crystal; symmetry; case; functional; remark; result; experiment
MnSe; P63/mmc; (10-10) slab, film thickness 13.1 Å; PBEsol; not the ground state; "density of states within about 0.2 eV of the Fermi energy 0.638 states/eV per atom; spin polarization near the Fermi level 10.54 %; highest spin moment of any atom 3.742 μ_B"; -
Ti2CN; Pmmn; (001) slab, film thickness 6.0 Å; PBE; -; density of states within about 0.2 eV of the Fermi energy 0.630 states/eV per atom; -
WMoSi4; Cmmm; -; vdW-DF-cx; -; density of states within about 0.2 eV of the Fermi energy 0.079 states/eV per atom; -
PdNiGe2; Pmn21; (100) surface, 5.3 Å film; PBEsol; -; density of states within about 0.2 eV of the Fermi energy 0.440 states/eV per atom; -
Co2FeAl; P4/mmm; (110) slab, film thickness 4.0 Å; PBEsol; -; "density of states within about 0.2 eV of the Fermi energy 1.208 states/eV per atom; spin polarization near the Fermi level -56.08 %; highest spin moment of any atom 2.834 μ_B"; -
CrN; P-6m2; (11-20) slab, film thickness 6.7 Å; r2SCAN+rVV10; -; density of states within about 0.2 eV of the Fermi energy 0.889 states/eV per atom; -
PdInSn; P3m1; (11-20) slab, film thickness 3.4 Å; PBE; doubtful; density of states within about 0.2 eV of the Fermi energy 0.630 states/eV per atom; -
Rh3Si2; P-3m1; (0001) surface, 15.1 Å film; optB88-vdW; -; density of states within about 0.2 eV of the Fermi energy 0.451 states/eV per atom; -
NiCuAl; Imm2; (110) slab, film thickness 10.5 Å; LDA; -; density of states within about 0.2 eV of the Fermi energy 0.486 states/eV per atom; -
β1-NiZn; -; (110) slab, film thickness 3.8 Å; PBE; doubtful; density of states within about 0.2 eV of the Fermi energy 0.518 states/eV per atom; -
IrPtSi2; -; slab model of the (100) surface, film thickness ~7 Å, plane indexed on the ordered lattice, Ni replacing the outermost Ir atoms; r²SCAN; -; density of states within about 0.2 eV of the Fermi energy 0.357 states/eV per atom; -
Co; Fm-3m; -; PBE; -; "density of states within about 0.2 eV of the Fermi energy 1.131 states/eV per atom; average band velocity magnitude at E_F 3.823 10⁵ m/s; spin polarization near the Fermi level -73.52 %; highest spin moment of any atom 1.692 μ_B"; Co (cubic close-packed (fcc), nanocrystalline, Fm-3m): ordered moment 1.8 μB (film, 21.6 nm, for Co, 300 K, SQUID magnetometry)
CeZnSbO; P4/nmm; -; PBEsol; doubtful; density of states within about 0.2 eV of the Fermi energy 1.439 states/eV per atom; -
Hf2TiN3; I4/mmm; (110) slab, film thickness 6.7 Å; PBE; -; density of states within about 0.2 eV of the Fermi energy 0.384 states/eV per atom; -
B2 MgAu; Pm-3m; (110) surface, 18.7 Å film; PBE; -; density of states within about 0.2 eV of the Fermi energy 0.329 states/eV per atom; -
LiAl3; -; (111) film, about 12 Å thick; PBE+D3; doubtful; density of states within about 0.2 eV of the Fermi energy 0.395 states/eV per atom; -
PtIn2; Fm-3m; (111) surface, 7.3 Å film; PBE; doubtful; density of states within about 0.2 eV of the Fermi energy 0.566 states/eV per atom; -
FeB-type TiSi; Pnma; (001) surface, 5.0 Å film; PBEsol; -; density of states within about 0.2 eV of the Fermi energy 1.226 states/eV per atom; -
L12 TiZn3; -; (111) slab, film thickness 13.4 Å; PBEsol; -; density of states within about 0.2 eV of the Fermi energy 0.772 states/eV per atom; -
alpha-NiS; P63/mmc; -; r²SCAN; -; "density of states within about 0.2 eV of the Fermi energy 0.648 states/eV per atom; average band velocity magnitude at E_F 3.424 10⁵ m/s"; -
NiAs-type VP; P63/mmc; (10-10) surface, 8.0 Å film; PBE; -; density of states within about 0.2 eV of the Fermi energy 0.912 states/eV per atom; -
HfZrNbN3; I4mm; (110) slab, film thickness 6.7 Å; PW91; -; density of states within about 0.2 eV of the Fermi energy 0.444 states/eV per atom; -
CaPd2As2; -; (100) film, about 9 Å thick (on the ordered crystal's own axes), with Si for the outermost As; PBEsol; doubtful; density of states within about 0.2 eV of the Fermi energy 0.582 states/eV per atom; -
LaI2; I4/mmm; freestanding sheet, 3 layers thick; PBE+D3(BJ); -; density of states within about 0.2 eV of the Fermi energy 0.383 states/eV per atom; -